{"compound": "GaTlZnO4", "space_group": "R3m", "system": "external pressure of 3 GPa", "method": "DFT-PBEsol", "m_e* [mₑ]": 0.13}
{"compound": "B2 MgAu", "experiment": "volume 17.31 Å³/atom (diffraction)", "method": "DFT-PBEsol", "mean atomic volume [Å³/atom]": 17.5}
{"compound": "Sb2Os2O7", "space_group": "Fd-3m", "method": "SevenNet-0 (machine-learned potential)", "lowest zone-center optical phonon frequency (negative if imaginary) [1/cm]": -181.3}
{"compound": "SnCdAgIr", "space_group": "P21", "system": "+1.6% (100) biaxial strain, out-of-plane dimension fixed", "method": "DFT-PBE", "electronic density of states near the Fermi level (within about 0.2 eV) [states/eV per atom]": 0.257, "strain energy E_s [meV/atom]": 5.305, "⟨σ_∥⟩ (tension positive) [GPa]": 2.833}
{"compound": "HfTi3O8", "space_group": "Cm", "system": "+4.5% shear strain between [100] and [010]", "method": "SCAN", "calculated minimum direct energy gap [eV]": 3.490}
{"compound": "Cu2Mg2SiGeO8", "space_group": "Imm2", "system": "(100) biaxial strain, ε = +1.2%", "method": "DFT-PBEsol", "total magnetic moment per atom [μB/atom]": 0.14}
{"compound": "SnCaF2I2", "system": "isolated sheet", "method": "PET-MAD-S 1.6 (machine-learned potential)", "mean in-plane stiffness (2D Young's modulus) [N/m]": 53.91}
{"compound": "MgZnO2", "space_group": "Pmn21", "method": "DFT-HSE06", "remark": "doubtful: it includes the strain energy of another functional's geometry", "total-energy difference E − E(ordered Pmc21) [meV/atom]": 1.853}
{"compound": "TiHfMn2O6", "space_group": "R3", "method": "mBJ", "total magnetic moment per atom [μB/atom]": 0.00}
{"compound": "Be7HgTe8", "space_group": "Pm", "method": "HSE06@PBE", "calculated band gap E_g [eV]": 1.86}
{"compound": "GeSi2", "space_group": "Cm", "system": "+1.5% uniaxial strain along [001], other dimensions held", "method": "GFN1-xTB (tight binding)", "strain energy E_s [meV/atom]": 1.939, "stress along the uniaxial loading direction (positive for tension) [GPa]": 1.808}
{"compound": "GaInTe2", "system": "isolated sheet", "method": "HSE06@PBE", "remark": "doubtful", "electron affinity (EA) [eV]": 3.58}
{"compound": "SnSi", "space_group": "I212121", "method": "SCAN", "remark": "doubtful: it includes the strain energy of another functional's geometry", "formation energy from the elements [eV atom⁻¹]": 0.16}
{"compound": "IrFe2OsTa4", "space_group": "R-3m", "system": "-1.2% axial strain in the [0001] direction", "method": "PW91", "calculated band gap E_g [eV]": 0.00}
{"compound": "TiZr3Hf3N7", "space_group": "I4mm", "method": "PET-OMAD-S (machine-learned potential)", "mean atomic volume [Å³/atom]": 11.3}
{"compound": "GaCuS2", "space_group": "R-3m", "method": "SevenNet-l3i5 (machine-learned potential)", "elastic tensor component C11 [GPa]": 130.2, "elastic tensor component C12 [GPa]": 77.38, "elastic tensor component C13 [GPa]": 64.36, "elastic tensor component C33 [GPa]": 142.2, "elastic tensor component C44 [GPa]": -26.13}